Calculated properties

rVV10 predicts that C3H12AlN (R3m) has a volume of 9.0 Å³ per atom. DFT-PBEsol predicts that RuFeCoGa (P4/nmm) has a volume of 12.1 Å³ per atom. DFT-r2SCAN predicts that VKCs2Br6 (Fm-3m) (no spin) has a volume of 35.8 Å³ per atom. WC predicts that TiSrH4 (R-3m) has a volume of 10.4 Å³ per atom. PET-MAD-S 1.6 (machine-learned potential) gives Ni3VTi2 (R-3m) (-1% uniaxial strain along [1-100]) a volume of 12.7 Å³ per atom. DFT-PBEsol gives hafnium titanate (Pmmn) a volume of 10.2 Å³ per atom. PET-OMat-S (machine-learned potential) predicts that IrCr5 (P4/mmm) (-3% biaxial strain in the (100) plane) has a volume of 11.7 Å³ per atom. Experimentally, unstrained Gd3RuO7 (Cmcm) has a volume of 13.11 Å³/atom (diffraction). PET-OMat-S (machine-learned potential) gives Gd3RuO7 (Cmcm) (-2.25% biaxial strain in the (010) plane) a volume of 13.1 Å³ per atom. r2SCAN0+SOC predicts that ZnCsP (P-6m2) has a volume of 28.2 Å³ per atom. PET-OMat-S (machine-learned potential) gives Zn6Hg2S6TeSe (Imm2) (-0.8% biaxial strain in the (001) plane) a volume of 23.2 Å³ per atom. rev-vdW-DF2 predicts that PtSi2O4 (P2_1/c) (-1% uniaxial strain along [100]) has a volume of 10.7 Å³ per atom. DFT-r2SCAN gives Al2Cr4SiC (P-6m2) (remark: doubtful) a volume of 12.5 Å³ per atom. DFT-PBEsol gives SnSi3O8 (C2) (+4.5% biaxial strain in the (001) plane) a volume of 17.0 Å³ per atom. DFT-PBEsol gives SnGe2 (C222_1) a volume of 23.4 Å³ per atom. PET-OMat-S (machine-learned potential) predicts that Ga2Al4NiY (R-3m) has a volume of 18.9 Å³ per atom. DFT-PBEsol predicts that inverse Heusler Fe2CoSi (F-43m) (+2% biaxial strain in the (001) plane) has a volume of 10.7 Å³ per atom. DFT-r2SCAN gives Ga2Pt4ZrMg (Amm2) (+3% biaxial strain in the (001) plane) a volume of 16.8 Å³ per atom. DFT (LDA) predicts that Zr2Ta3CN4 (P3m1) has a volume of 11.1 Å³ per atom. DFT-PBEsol gives InBiS2 (C2/m) (at 1.5 GPa) a volume of 24.6 Å³ per atom. PET-MAD-S 1.6 (machine-learned potential) predicts that TiW2 (Cmcm) has a volume of 16.1 Å³ per atom. DFT-r2SCAN gives Sn2BaO3 (C2/c) (at 2 GPa) a volume of 20.0 Å³ per atom. DFT-r2SCAN gives SiSn (Cm) (-1.5% biaxial strain in the (001) plane) a volume of 28.8 Å³ per atom. PET-MAD-S 1.6 (machine-learned potential) gives K2RbCs3P2 (P3m1) a volume of 41.2 Å³ per atom. HSE06+D3 predicts that PNO2F6 (C2/m) (-1% biaxial strain in the (001) plane) has a volume of 12.0 Å³ per atom. DFT-r2SCAN predicts that Cd4Rh2Mn (P4/mmm) has a volume of 18.6 Å³ per atom. Experimentally, C6H6N2O2 (Pna21) at ambient pressure has a volume of 9.22 Å³/atom (100 K, diffraction). rVV10 gives C6H6N2O2 (Pna21) (at 4 GPa) a volume of 7.9 Å³ per atom. MACE-MPA-0 (machine-learned potential) predicts that Cu2AgPO4 (I-42m) has a volume of 12.5 Å³ per atom. r2SCAN+D4 predicts that BaLuP2O8 (P-3m1) (-2% biaxial strain in the (0001) plane) has a volume of 15.2 Å³ per atom. DFT-r2SCAN gives Zr2Nb2C3 (C2/m) a volume of 13.8 Å³ per atom. PET-OMat-S (machine-learned potential) gives L10 NiPt (P4/mmm) (-1.2% biaxial strain in the (100) plane) a volume of 13.2 Å³ per atom. r2SCAN+D3(BJ) gives C26H16Se2 (P2/c) a volume of 10.6 Å³ per atom. DFT-PBEsol predicts that VNb4B6 (Cmmm) has a volume of 10.3 Å³ per atom.